Calculated properties

Task: estimate the r2SCAN result for monoclinic Ni5Pd4CoFe in #8 (biaxially strained by +1.5% in the (001) plane).
Answer: volume per atom 13 A^3/atom

Q: What does GFN1-xTB (tight binding) give for rhombohedral WNb6 in #148?
A: The volume per atom is 19 A^3/atom.

Q: What does r2SCAN give for tetragonal Ni3PdFePt3 in #99?
A: The volume per atom is 13 A^3/atom.

Task: estimate the r2SCAN+rVV10 result for GaBNSb in P3m1.
Answer: volume per atom 15 A^3/atom

Task: estimate the HSE06 result for tetragonal AlGaRh2Fe2Ti2 in #115.
Answer: volume per atom 13 A^3/atom

Q: What does r2SCAN give for cubic Nb3Ba4LiO12 in #229?
A: The volume per atom is 14 A^3/atom.
Experimentally, Nb3Ba4LiO12 (P63mc) has a volume of 13.91 Å³/atom (diffraction).

Task: estimate the rVV10 result for triclinic C12H10Cl2HgN2O4 in #2.
Answer: volume per atom 11 A^3/atom
When C12H10Cl2HgN2O4 (P-1) is measured, the volume is 11.63 Å³/atom (298 K, diffraction).

Task: estimate the PET-MAD-S 1.6 (machine-learned potential) result for VS2 in P42/mnm.
Answer: volume per atom 17 A^3/atom

Q: What does LDA give for SnSSe in P63mc?
A: The volume per atom is 23 A^3/atom.

Task: estimate the PBEsol result for monoclinic SnGe5S6 in #10.
Answer: volume per atom 20 A^3/atom

Task: estimate the HSE06+D3 result for trigonal W2SSe2Te in #156 (biaxially strained by +0.8% in the (0001) plane).
Answer: volume per atom 21 A^3/atom

Q: What does PBEsol give for tetragonal Co3NbV2 in #123?
A: The volume per atom is 12 A^3/atom.

Q: What does optPBE-vdW give for tetragonal Au9MnTi2 in #123?
A: The volume per atom is 18 A^3/atom.

Task: estimate the MACE-MPA-0 (machine-learned potential) result for HfAuGeSi in P4/nmm.
Answer: volume per atom 17 A^3/atom

Q: What does PBEsol give for antiperovskite InTi3N (biaxially strained by +1.2% in the (111) plane)?
A: The volume per atom is 14 A^3/atom.

Task: estimate the PBE+U result for cubic Cd2Rh2Eu3Ho5 in #216.
Answer: volume per atom 28 A^3/atom

Q: What does r2SCAN give for rhombohedral SnMn2ZnO6 in #146 (↑↓↑↓ spin stacking of (0001) planes)?
A: The volume per atom is 11 A^3/atom.

Task: estimate the HSE06 result for tetragonal Pb4MgSSe4 in #87 (3 GPa).
Answer: volume per atom 26 A^3/atom

Task: estimate the PET-MAD-S 1.6 (machine-learned potential) result for orthorhombic NiRu5W2 in #38 (biaxially strained by +2% in the (001) plane).
Answer: volume per atom 14 A^3/atom

Task: estimate the HSE06 result for KNiO6I in P312 (+1.2% uniaxial strain along [0001]).
Answer: volume per atom 14 A^3/atom

Q: What does r2SCAN give for stannite Cu2HgGeS4 in I-42m (-2% biaxial strain in the (100) plane)?
A: The volume per atom is 20 A^3/atom.
When unstrained Cu2HgGeS4 (I-42m) is measured, the volume is 19.84 Å³/atom (diffraction).

Task: estimate the r2SCAN result for rhombohedral PbNiBr6 in #148.
Answer: volume per atom 29 A^3/atom

Task: estimate the SG4 result for tetragonal Ni2Ca2O5 in #123.
Answer: volume per atom 11 A^3/atom

Q: What does rVV10 give for orthorhombic CTe2 in #64 (3 GPa)?
A: The volume per atom is 27 A^3/atom.

Q: What does PBEsol give for orthorhombic ordered Al2Te0.75Se0.25 in #38?
A: The volume per atom is 21 A^3/atom.

Q: What does PBEsol give for monoclinic SnHgTl2S4 in #5?
A: The volume per atom is 26 A^3/atom.

Q: What does PET-OMat-S (machine-learned potential) give for Au2CoGeS4 in Pmn21 (remark: not the ground state; doubtful: it relaxed to a cell whose proportions differ from the given one's by over 8%)?
A: The volume per atom is 23 A^3/atom.

Q: What does MACE-MPA-0 (machine-learned potential) give for tetragonal InNi4La2Si3 in #115?
A: The volume per atom is 17 A^3/atom.

Q: What does PBEsol give for rhombohedral WLi2NaF6 in #148 (remark: doubtful: a missing or small moment may come from starting with too little spin, or none)?
A: The volume per atom is 12 A^3/atom.

Task: estimate the PBEsol result for tetragonal Zn4Pd3Mn in #123 (biaxially strained by +1% in the (001) plane).
Answer: volume per atom 14 A^3/atom

Q: What does PBEsol give for orthorhombic MoMg2O5 in #63 (5 GPa)?
A: The volume per atom is 11 A^3/atom.

Q: What does PET-OMat-S (machine-learned potential) give for cubic SnCuPd2 in #225 (4 GPa)?
A: The volume per atom is 15 A^3/atom.